Simulation summary

| formula | space group | system | method | result | experiment |
|---|---|---|---|---|---|
| rhombohedral PbSnSbCl | R3m | +2% (0001) biaxial strain | PBEsol | lattice constant a 4.549 Å; lattice constant c 20.06 Å; density 6.693 g/cm³; mean distance to the nearest neighbour 3.065 Å; shortest distance from Cl to its first shell of neighbours 3.101 Å; longest distance from Cl to its first shell of neighbours 3.185 Å | - |
| orthorhombic AgF$_2$ | - | - | rVV10 | lattice constant a 5.283 Å; lattice constant b 5.690 Å; lattice constant c 5.682 Å; density 5.672 g/cm³; mean distance to the nearest neighbour 2.128 Å | a = 5.073, b = 5.529, c = 5.813 Å (diffraction, on the paper's own axes), density = 5.942 g/cm³ (293 K) |
| monoclinic ordered Ge$_{0.75}$Sn$_{0.25}$O$_2$ | C2/m | - | r²SCAN | lattice constant a 8.954 Å; lattice constant b 5.940 Å; lattice constant c 4.515 Å; density 6.426 g/cm³; mean distance to the nearest neighbour 1.903 Å; β of the conventional cell 90.81 ° | - |
| tetragonal Ba$_2$TiTaO$_6$ | P4/mmm | -3% (110) biaxial strain | PBEsol | lattice constant a 5.690 Å; lattice constant c 3.923 Å; density 7.848 g/cm³; mean distance to the nearest neighbour 2.136 Å; shortest distance from O to its first shell of neighbours 1.951 Å; longest distance from O to its first shell of neighbours 2.088 Å | - |
| monoclinic In$_2$GaSb$_3$ | Pm | uniaxial [001] strain of +1.5% | PBE | lattice constant a 7.942 Å; lattice constant b 4.577 Å; lattice constant c 11.42 Å; density 5.316 g/cm³; mean distance to the nearest neighbour 2.783 Å; shortest distance from In to its first shell of neighbours 2.828 Å | - |
| monoclinic Zr$_5$C$_2$N$_3$ | C2/m | - | PBE | lattice constant a 10.88 Å; lattice constant b 3.283 Å; lattice constant c 8.044 Å; density 6.924 g/cm³; mean distance to the nearest neighbour 2.300 Å; β of the conventional cell 119.3 ° | - |
| monoclinic As$_2$Sb$_2$SeTe$_5$ | Pm | +0.5% (001) biaxial strain | PBE+D3(BJ) | lattice constant a 7.158 Å; lattice constant b 4.139 Å; lattice constant c 9.912 Å; density 6.459 g/cm³; mean distance to the nearest neighbour 2.851 Å; shortest distance from As to its first shell of neighbours 2.579 Å | - |
| rhombohedral Cr$_2$Se$_3$ | R$\bar{3}$ | - | PBEsol | lattice constant a 6.136 Å; lattice constant c 16.92 Å; density 6.155 g/cm³; mean distance to the nearest neighbour 2.484 Å | a = 6.25, c = 17.28 Å (diffraction); Cr2Se3 (M (monoclinic, I2/m), C2/m): density = 5.8 g/cm³ |
| rhombohedral BaAl$_2$HfO$_6$ | R32 | at p = 3 GPa | PBE | lattice constant a 5.365 Å; lattice constant c 13.19 Å; density 7.056 g/cm³; mean distance to the nearest neighbour 2.003 Å; shortest distance from Ba to its first shell of neighbours 2.505 Å; longest distance from Ba to its first shell of neighbours 2.860 Å | - |
| ScInN2 | P3m1 | +1.5% biaxial strain in the (0001) plane | PBEsol | lattice constant a 3.589 Å; lattice constant c 5.337 Å; density 5.238 g/cm³; mean distance to the nearest neighbour 2.118 Å; shortest distance from N to its first shell of neighbours 2.098 Å; longest distance from N to its first shell of neighbours 2.186 Å | - |
| monoclinic Ga$_3$AlP$_3$As | Cm | - | PBE | lattice constant a 7.867 Å; lattice constant b 7.868 Å; lattice constant c 6.812 Å; density 3.897 g/cm³; mean distance to the nearest neighbour 2.394 Å; β of the conventional cell 125.3 ° | - |
| rhombohedral MoSi$_7$C$_8$ | R3m | uniaxial [0001] strain of +0.5% | r²SCAN | lattice constant a 3.086 Å; lattice constant c 62.24 Å; density 3.773 g/cm³; mean distance to the nearest neighbour 1.896 Å; shortest distance from Mo to its first shell of neighbours 2.012 Å; longest distance from Mo to its first shell of neighbours 2.122 Å | - |
| tetragonal Pb$_3$Sn$_2$Se$_2$Te$_3$ | I4mm | at p = 4 GPa | PBE | lattice constant a 4.388 Å; lattice constant c 31.03 Å; density 7.779 g/cm³; mean distance to the nearest neighbour 3.028 Å; shortest distance from Pb to its first shell of neighbours 2.955 Å; longest distance from Pb to its first shell of neighbours 3.298 Å | - |
| orthorhombic LiCr$_3$O$_8$ | Pnnm | spin polarisation off | r²SCAN | lattice constant a 6.133 Å; lattice constant b 8.187 Å; lattice constant c 5.445 Å; density 3.534 g/cm³; mean distance to the nearest neighbour 1.691 Å | - |
| Ti5Ge3 | P63/mcm | +1% biaxial strain in the (0001) plane | PBEsol | lattice constant a 7.576 Å; lattice constant c 5.131 Å; density 5.955 g/cm³; mean distance to the nearest neighbour 2.584 Å; shortest distance from Ge to its first shell of neighbours 2.590 Å; longest distance from Ge to its first shell of neighbours 3.063 Å | unstrained Ti5Ge3 (D8_8, P63/mcm): a = 7.563, c = 5.228 Å |
| hexagonal TiTa$_8$AlC$_6$ | P$\bar{6}$m2 | +1.2% (0001) biaxial strain | PBEsol | lattice constant a 3.140 Å; lattice constant c 24.32 Å; density 12.75 g/cm³; mean distance to the nearest neighbour 2.284 Å; shortest distance from C to its first shell of neighbours 2.166 Å; longest distance from C to its first shell of neighbours 2.243 Å | - |